Computed values

PET-OMat-S (machine-learned potential) gives Ba3SrN4Br2 in P1 a volume of 24.9 Å³ per atom. PET-OMAD-S (machine-learned potential) gives CdBiP in I212121 a volume of 26.3 Å³ per atom. HISS predicts that ordered Rb₀.₆Na₀.₄I in Immm has a volume of 41.8 Å³ per atom. HSE06+D3(BJ) gives SrBi₂O₄ in C2/m a volume of 17.2 Å³ per atom. rev-vdW-DF2 gives RuAl2 in Fddd (+1.5% uniaxial strain along [010]) a volume of 14.2 Å³ per atom. PET-OMat-S (machine-learned potential) predicts that HfW₂Si₆ in C222 has a volume of 14.4 Å³ per atom. LDA+U predicts that Cu3PSe4 in I-42m has a volume of 19.7 Å³ per atom. In the lab, Cu3PSe4 (Pmn21) shows a volume of 20.39 Å³/atom (diffraction). r2SCAN predicts that Co₄Ni in Immm (biaxially strained by -1.2% in the (100) plane) has a volume of 10.6 Å³ per atom. LDA gives Rh₃Sn in Pm3̄m a volume of 14.7 Å³ per atom. r2SCAN gives Ti₂CuGe in P4/mmm (biaxially strained by -0.5% in the (001) plane) a volume of 14.6 Å³ per atom. PBEsol predicts that Ta6Ni3Pt in Amm2 (remark: doubtful: it relaxed to a cell whose proportions differ from the given one's by over 8%) has a volume of 15.3 Å³ per atom. LAK predicts that SrInGeH in P3m1 has a volume of 23.1 Å³ per atom. LDA predicts that ordered Ba₀.₇₅Sr₀.₂₅ in I4/mmm has a volume of 52.7 Å³ per atom. rVV10 gives SrCaCdI₆ in P312 a volume of 40.6 Å³ per atom. r2SCAN gives KLaSe2 in R-3m a volume of 32.5 Å³ per atom. mBEEF predicts that RbGaPH in P6₃mc has a volume of 22.0 Å³ per atom. BEEF-vdW gives AgAlSnTe₂S₂ in C2 a volume of 30.3 Å³ per atom. PBEsol gives Ba₂Bi₂S₅ in C2/m a volume of 29.4 Å³ per atom. r2SCAN gives ZnCdHg2Te4 in P-42m a volume of 33.6 Å³ per atom. r2SCAN gives FrRbAg2Te2 in C2/m a volume of 36.8 Å³ per atom. r2SCAN gives Ag2CdSiSe4 in Pmn21 a volume of 25.7 Å³ per atom. MACE-MPA-0 (machine-learned potential) predicts that CaIrMnSi2 in I-4m2 has a volume of 16.7 Å³ per atom. HSE06 predicts that Ga₂BAs₃ in Imm2 has a volume of 19.4 Å³ per atom. PET-OMat-S (machine-learned potential) gives Pd₂Ag₃ in R3̄m a volume of 16.7 Å³ per atom.